Simulation summary

* UReB3 in P63/mmc, (0001) biaxial strain, ε = +2.4%: r²SCAN density of states within about 0.2 eV of the Fermi level 0.753 states/eV per atom, energy relative to the unstrained cell 25.12 meV/atom, mean in-plane stress, positive in tension 14.05 GPa
* C2H6Hg in P21/c, +3.38% shear strain between [001] and [010]: HSE06+BSE binding energy of the lowest direct exciton 1.338 eV, energy of the lowest bright exciton 4.540 eV, refractive index at 589 nm with excitons 1.899
* Ga2Te5 in I4/m: DSH theoretical smallest direct gap 1.772 eV; vs measured: Ga2Te5 (I4/m): smallest direct gap 1.36 eV (film, optical absorption corrected for scattering)
* Ti3TaMn4 in Fmmm: vdW-DF3-opt1 density of states within about 0.4 eV of the Fermi level 1.073 states/eV per atom
* BiSbSeTe2, free-standing 2D crystal: HSE06@PBE (remark: doubtful) ionization energy 5.69 eV
* YPd2Tl3 in P6/mmm: r2SCAN+D3(BJ) volume 22.3 Å³/atom
* chalcopyrite ZnSiAs2, uniaxially strained by +1.2% along [001]: r²SCAN mean electron mass 0.31 m_e
* ZrCo5 in P6/mmm: LDA (VWN) theoretical band gap 0.00 eV
* Mg5Zr3 in I4/mmm, (001) biaxial strain, ε = -1.5%: MS-PBEl volume 22.2 Å³/atom
* monoclinic As2Te3: PET-MAD-S 1.6+D3(BJ) (machine-learned potential) volume 29.3 Å³/atom; vs measured: volume 28.47 Å³/atom (diffraction)
* C4H10N2O4 in P212121, under 2 GPa: PET-MAD-S 1.6+D3(BJ) (machine-learned potential) (remark: without LO-TO splitting) top optical phonon 3577 cm-1
* HgScAu in P63/mmc: GGA-PBEsol bulk modulus 107 GPa
* K2InBiBr6 in R3: MACE-MPA-0 (machine-learned potential) bulk modulus 15 GPa
* CuAu-ordered CuInS2 in P-4m2, (001) biaxial strain, ε = -0.8%: LDA energy relative to the unstrained cell 0.679 meV/atom, mean in-plane stress, positive in tension -0.686 GPa
* Li4CaBi2 in R-3m: GGA-PBEsol energy of formation -0.67 eV/atom
* Bi3S4 in R-3m, -0.8% biaxial strain in the (0001) plane: r2SCAN+D3(BJ) density of states within about 0.2 eV of the Fermi level 0.336 states/eV per atom, energy relative to the unstrained cell 1.218 meV/atom, mean in-plane stress, positive in tension -0.749 GPa
* ZrIr2Pd in P4/mmm: vdW-DF-cx density of states within about 0.2 eV of the Fermi level 0.672 states/eV per atom, mean Fermi velocity 4.748 10⁵ m/s, shear modulus (Hill average) 133.7 GPa, Young's modulus (Hill average) 342.3 GPa, elastic constant C11 394.4 GPa, elastic constant C12 187.0 GPa
* MnFe in Cmmm, (010) biaxial strain, ε = +2.4%: GGA-PBEsol (remark: doubtful) net moment 0.01 μB/atom
* ordered NaSe0.5S0.5 in P63mc: LDA mean electron mass 0.31 m_e
* BaPbIrGe2 in I4mm: optB88-vdW volume 24.8 Å³/atom
* ordered InP0.5As0.5 in P-3m1: LDA theoretical band gap 0.00 eV
* β-WB, +2.4% biaxial strain in (001), no Poisson relaxation: PET-OMAD-S (machine-learned potential) energy relative to the unstrained cell 23.70 meV/atom, mean in-plane stress, positive in tension 14.57 GPa
* ScMnIr4 in F-43m: r2SCAN+rVV10 (remark: not the ground state) density of states within about 0.2 eV of the Fermi level 0.838 states/eV per atom, spin polarisation near the Fermi level -16.99 %, largest spin moment on one atom 4.269 μB
* AgReO4 in I41cd: GGA-PBEsol theoretical band gap 2.38 eV
* Al2GeS in I-42d, under 2 GPa: TASK mean electron mass 0.31 m_e
* Fe4Co6Pd5Pt in P-1: SevenNet-l3i5 (machine-learned potential) shear modulus (Hill average) 51.06 GPa, Young's modulus (Hill average) 137.8 GPa, Poisson's ratio (Hill average) 0.349, longitudinal speed of sound in a polycrystal 4.627 km/s, transverse speed of sound in a polycrystal 2.226 km/s, elastic Debye temperature 315.8 K
* NaAlSiS4 in I-4: GGA-PBEsol (remark: doubtful) mean electron mass 1.23 m_e
* MgHg2STe2 in Cm, at 1 GPa: r²SCAN theoretical smallest direct gap 0.498 eV
* Ag3Ni in P4/mmm: EAM (force field) volume 15.9 Å³/atom
* ordered La2Si0.5Ge0.5Br2 in P2/m: LDA (VWN) theoretical smallest direct gap 0.338 eV
* half-Heusler TiNiSn in F-43m: BLYP theoretical band gap 0.49 eV
* K2CdSiTe4 in I-42m, I-42m-type order, 33% pairs of dissimilar atoms: GGA-PBEsol energy of formation -0.52 eV/atom